Computed values

At the DFT-HSE06 level, AlB2-type ZrB₂ (P6/mmm) (+1% isotropic strain within the (101̄0) plane) shows a computed band gap of 0.00 eV. At the DFT-HSE06 level, hexagonal TiSi (P6₃/mmc) shows a volume of 14.7 Å³ per atom. According to r²SCAN+SOC, trigonal SnSi₇ (P3m1) has a density of states within about 0.2 eV of the Fermi level of 0.069 states/eV per atom. According to rVV10, ε-InSe (under uniaxial strain of +0.8% in the [0001] direction) (remark: doubtful: differences from other cells or methods may come from unequal k-meshes, smearings or other settings) has a lowest optical phonon at the zone centre (negative if imaginary) of 17.79 cm⁻¹. According to DFT-PBEsol, tetragonal Ag₂YSi₂ (I4/mmm) has a density of states within about 0.2 eV of the Fermi level of 0.206 states/eV per atom, a shear modulus (Hill average) of 60.33 GPa, a Young's modulus (Hill average) of 153.7 GPa, an elastic constant C11 of 176.0 GPa, an elastic constant C12 of 71.12 GPa and an elastic constant C13 of 83.59 GPa. According to HSE12s+SOC, Ni4AuSn3 (P4/mmm) (on the lattice of Ni4AuGa3) has a computed band gap of 0.00 eV. According to HISS, layered NbLiO₂ (-1% isotropic strain within the (101̄0) plane) has a lowest optical phonon at the zone centre (negative if imaginary) of 74.44 cm⁻¹. At the PET-OMat-S+D3(BJ) (machine-learned potential) level, rhombohedral MgTe (R3̄m) (+2% strain along [112̄0], no Poisson relaxation) shows a lowest optical phonon at the zone centre (negative if imaginary) of 60.97 cm⁻¹. According to DFT (LDA), wurtzite BP (under uniaxial strain of +0.8% in the [0001] direction) has a computed smallest direct gap of 2.773 eV. When BP (F-43m) is measured, the smallest direct gap is 4.25 eV (film, photo- and electroreflectance). At the DFT-PBEsol level, tetragonal Pt₂FeCr (I4̄m2) shows a computed band gap of 0.00 eV. At the HSE06+D3 level, GaBrI2 (C2/m) (at 4.5 GPa) (remark: without LO-TO splitting) shows a highest zone-center phonon of 301 cm⁻¹. According to HSEsol, BaPt3Cu2 (P6/mmm) (remark: without LO-TO splitting) has a highest zone-center phonon of 251 cm⁻¹. At the r²SCAN+rVV10 level, tetragonal FeTa₅ (P4/mmm) shows a magnetic moment of 0.10 μB per atom. According to DSH, tetragonal CdMgCs₂P₂ (P4̄m2) has a computed band gap of 1.93 eV. At the DFT (LDA) level, hexagonal PtIrTi (P6₃/mmc) shows a volume of 14.5 Å³ per atom. According to SevenNet-0 (machine-learned potential), trigonal CdAl₂Pd₉ (P3̄m1) has a lowest optical phonon at the zone centre (negative if imaginary) of 15.41 cm⁻¹.